DFT results

According to r2SCAN, NiPO4 [I41md] has a largest local spin magnetic moment μ_spin of 0.982 Bohr magnetons.
At the r2SCAN level, Gd2CN2O2 [P-3m1] (on the lattice of Ho2CN2O2) shows a largest local spin magnetic moment μ_spin of 6.828 Bohr magnetons.
At the HSE06 level, Nd2NiO4 [I4/mmm] shows a largest local spin magnetic moment μ_spin of 2.753 Bohr magnetons. When Nd2NiO4 (low-temperature tetragonal (LTT) Ruddlesden-Popper, P42/ncm) is measured, the ordered moment is 3.2 μB (powder, for Nd, 1.5 K, earlier experiment).
According to HSE06, Ba2UMnS6 [Fm-3m] has a largest local spin magnetic moment μ_spin of 4.067 Bohr magnetons.
According to MGGAC, CuCoF4 [Immm] has a largest local spin magnetic moment μ_spin of 2.871 Bohr magnetons.
At the HSE06 level, SrFeBi2O6 [R3] (+2% uniaxial strain along [0001]) shows a largest local spin magnetic moment μ_spin of 4.182 Bohr magnetons.
According to HSE06, BaSrMnZn2As2O2 [I4mm] (+1% (001) biaxial strain) has a largest local spin magnetic moment μ_spin of 4.470 Bohr magnetons.
At the PBEsol+SOC level, PrSCl [P4/nmm] (+1.2% [110]/[001] shear strain) shows a largest local spin magnetic moment μ_spin of 1.881 Bohr magnetons and a magnitude of the largest atomic orbital magnetic moment of 1.523 Bohr magnetons.
According to HSE06, BaInVF6 [P3m1] (spin spiral with a rotation angle of 120°) has a largest local spin magnetic moment μ_spin of 1.858 Bohr magnetons and a relative energy (FM start = 0) of 0.237 meV per V atom.
According to r2SCAN-L, BaFeRhO6 [P312] (remark: doubtful) has a largest local spin magnetic moment μ_spin of 2.055 Bohr magnetons.
According to PBEsol, Rb2VBr2I4 [I4/mmm] has a largest local spin magnetic moment μ_spin of 1.094 Bohr magnetons.
According to r2SCAN+rVV10, Ta2WVO8 [P3m1] has a largest local spin magnetic moment μ_spin of 1.044 Bohr magnetons.
At the PBEsol level, Rh4CoSi2 [R-3m] (FM configuration) shows a largest local spin magnetic moment μ_spin of 1.696 Bohr magnetons, a density of states N(E) averaged over approximately EF ± 0.4 eV of 0.881 states/eV per atom and a spin polarization near EF of -43.42 %.
According to PBEsol, trirutile-type NiTa2O6 has a largest local spin magnetic moment μ_spin of 1.538 Bohr magnetons and a median photon energy of the optical transitions of 5.474 eV. In the lab, it shows an ordered moment of 1.6 μB (for Ni, 1.5 K, neutron powder diffraction).
At the r2SCAN level, Pt2Ni [Immm] ((110)-layered antiferromagnetic order) shows a largest local spin magnetic moment μ_spin of 0.911 Bohr magnetons and a total energy relative to the FM-initialised calculation of 72.58 meV per Ni atom.
According to PBEsol, Rb2FeF5 [P4/mmm] (uniaxial strain ε = +1.5% along [001]) (remark: doubtful: the result may have an error that comes from the set-up or the analysis) has a largest local spin magnetic moment μ_spin of 3.823 Bohr magnetons. Measurements on unstrained Rb2FeF5 (Pnma) find an ordered moment of 3.4 μB (for Fe, extrapolated to low temperature, non-collinear, neutron diffraction).
According to HSE06, VSn2PtSe8 [P3m1] (uniaxial [0001] strain of +1.6%, laterally clamped) has a largest local spin magnetic moment μ_spin of 1.532 Bohr magnetons.
At the PBEsol+SOC level, Ba2CoZnO2S2 [P3m1] shows a largest local spin magnetic moment μ_spin of 2.339 Bohr magnetons and a magnitude of the largest atomic orbital magnetic moment of 0.169 Bohr magnetons.
According to WC, KNaMnH6 [F-43m] has a largest local spin magnetic moment μ_spin of 2.962 Bohr magnetons, a magnetocrystalline anisotropy energy (positive for an easy axis) of 0.000 meV atom⁻¹, a magnetocrystalline anisotropy energy density (positive for an easy axis) of 0.000 MJ/m³ and an orbital magnetic moment of the most magnetic element of 0.008 Bohr magnetons.
According to HSE06, MgVO3 [R-3] (spins alternating (10-10) planes) has a largest local spin magnetic moment μ_spin of 0.803 Bohr magnetons and an energy relative to the solution obtained from ferromagnetic initial spins of -132.4 meV per V atom.
At the HSE06 level, FeSbO4 [I41md] (+1.2% (001) biaxial strain) (remark: doubtful: the result may have an error that comes from the set-up or the analysis) shows a largest local spin magnetic moment μ_spin of 4.173 Bohr magnetons.
At the HSE06+D3(BJ) level, β-O [R-3m] shows a largest local spin magnetic moment μ_spin of 0.645 Bohr magnetons.
According to r2SCAN, Sr2HfNiO6 [P4/mmm] (-0.75% (110) biaxial strain) has a largest local spin magnetic moment μ_spin of 0.640 Bohr magnetons, an E_strain of 1.560 meV atom⁻¹ and a ⟨σ∥⟩ (tension positive) of -2.481 GPa.
At the MGGAC level, ordered Hf0.5Ti0.5Br3 [P-31m] (+4.5% (11-20) biaxial strain) (remark: doubtful: the cells may be in different spin or electronic states, so their differences needn't come from the stated change) shows a largest local spin magnetic moment μ_spin of 1.494 Bohr magnetons.